{"formula": "Al35SbB12N48", "sg": "P1", "xc": "r²SCAN", "volume [Å³ per atom]": 9.7}
{"formula": "PbO2", "sg": "Pnma", "xc": "r²SCAN", "shear modulus [GPa]": 31, "Young's modulus [GPa]": 74}
{"formula": "monoclinic TiCaBaO₄", "sg": "P2₁/c, no. 14", "xc": "HSE", "calculated band gap [eV]": 5.90}
{"formula": "tetragonal Zn₂Ag₂CsAsTe₂", "sg": "P4̄m2, no. 115", "xc": "r2SCAN+rVV10", "density [g/cm³]": 6.32, "energy above competing phases [meV/atom]": 123, "cohesive energy [eV/atom]": 2.72}
{"formula": "tetragonal GaRbGe₄Se₁₀", "sg": "I4̄, no. 82", "xc": "HSE", "calculated band gap [eV]": 2.71}
{"formula": "orthorhombic BeMgF₄", "sg": "Cmcm, no. 63", "case": "(112) surface", "xc": "r2SCAN+rVV10", "ionization energy [eV]": 9.46}
{"formula": "tetragonal GaCuCl₄", "sg": "P4̄2c, no. 112", "xc": "r2SCAN+rVV10", "formation energy [eV per atom]": -1.16}
{"formula": "orthorhombic TaTi₂N₃", "sg": "Immm, no. 71", "case": "(150) surface", "xc": "r²SCAN", "surface energy [J/m²]": 1.74}
{"formula": "Cs3Na2Ti8O18", "sg": "C2/m", "xc": "r²SCAN", "remark": "the magnetic order is undecided", "magnetic moment [μB per atom]": 0.03}
{"formula": "tetragonal CuPt₈W", "sg": "I4/mmm, no. 139", "xc": "r²SCAN", "magnetic moment [μB per atom]": 0.00}
{"formula": "YPd6O8", "sg": "Fm-3m", "xc": "r²SCAN", "bulk modulus [GPa]": 157}
{"formula": "InGaTeSe", "sg": "Pnma", "xc": "r²SCAN", "volume [Å³ per atom]": 31.7}
{"formula": "Ca2SnS4", "sg": "Pbam", "case": "(001) surface", "xc": "r2SCAN+rVV10", "surface energy [J/m²]": 0.67}
{"formula": "orthorhombic Nb₃SmO₉", "sg": "Pna2₁, no. 33", "case": "(011) surface", "xc": "r²SCAN", "surface energy [J/m²]": 1.15}
{"formula": "trigonal Bi₂CaO₆", "sg": "P321, no. 150", "xc": "r²SCAN", "density [g/cm³]": 7.17, "energy above competing phases [meV/atom]": 18, "cohesive energy [eV/atom]": 4.12}
{"formula": "rhombohedral Hf₆BaN₉", "sg": "R3̄, no. 148", "case": "temperature: 1200", "xc": "PET-MAD, by classical dynamics", "mean linear thermal expansion from 300 K to 1200 K in dynamics under a universal potential [10⁻⁶/K]": 9.6}
{"formula": "orthorhombic Sn₂CaCs₃Br₉", "sg": "Ima2, no. 46", "xc": "r2SCAN+rVV10", "magnetic moment [μB per atom]": 0.00}
{"formula": "Ag16Mg7SnGe8Se32", "sg": "P1", "xc": "HSEsol", "density [g/cm³]": 5.28}
{"formula": "KCdAs", "sg": "P4/nmm", "xc": "r²SCAN", "shear modulus [GPa]": 17, "Young's modulus [GPa]": 44}
{"formula": "CuAlZrSiN4", "sg": "Pc", "xc": "r²SCAN", "volume [Å³ per atom]": 11.4}
{"formula": "hexagonal MgSc₂C", "sg": "P6₃/mmc, no. 194", "xc": "r²SCAN", "remark": "the magnetic order is undecided", "magnetic moment [μB per atom]": 0.07}
{"formula": "tetragonal manganese mononitride", "sg": "P4/mmm, no. 123", "xc": "r²SCAN", "density [g/cm³]": 6.09, "energy above competing phases [meV/atom]": 25, "cohesive energy [eV/atom]": 4.57, "states at Fermi level [per eV per atom]": 0.29}
{"formula": "monoclinic Al₈Mn₅", "sg": "C2/m, no. 12", "xc": "r²SCAN", "shear modulus [GPa]": 87, "Young's modulus [GPa]": 201}
{"formula": "trigonal Sc₃C₂", "sg": "P3m1, no. 156", "case": "(0001) surface", "xc": "r²SCAN", "surface energy [J/m²]": 1.24}
{"formula": "orthorhombic Ta₁₁Ni₅O₃₂", "sg": "Cmmm, no. 65", "xc": "r²SCAN", "density [g/cm³]": 8.55, "energy above competing phases [meV/atom]": 19, "cohesive energy [eV/atom]": 6.91, "states at Fermi level [per eV per atom]": 0.12}
{"formula": "cubic perovskite MoBaO₃", "xc": "r²SCAN", "magnetic moment [μB per atom]": 0.00}
{"formula": "monoclinic Ta₃TiSi₂", "sg": "P2₁/m, no. 11", "xc": "r²SCAN", "mean energy of a set of vacancies [eV]": 2.81}
{"formula": "monoclinic MoTeO₆", "sg": "P2/c, no. 13", "xc": "r2SCAN+U", "magnetic moment [μB per atom]": 0.00}
{"formula": "tetragonal Be₂SrN₂", "sg": "I4/mcm, no. 140", "xc": "HSE", "calculated least direct gap [eV]": 3.18, "calculated band gap with spin-orbit coupling [eV]": 3.06}
{"formula": "ZrIr", "sg": "Pm-3m", "xc": "r²SCAN", "volume [Å³ per atom]": 17.9, "experimental value": "volume 18.26 Å³/atom (diffraction)"}
{"formula": "trigonal Ga₃₈As₃₃", "sg": "P31m, no. 157", "case": "spin-unpolarized", "xc": "r2SCAN+rVV10", "formation energy [eV per atom]": -0.34}
{"formula": "TbLuBr3", "sg": "C2/m", "xc": "r2SCAN+rVV10", "bulk modulus [GPa]": 30}